Computed values

Task: estimate the HSEsol result for ScNbO4 (#65).
Answer: calculated minimum direct energy gap 3.598 eV
Experimentally, ScNbO4 (P2/c) has an optical gap of 4.8 eV (from a fit with excitons, not a Tauc plot, at room temperature, by diffuse reflectance, on a powder).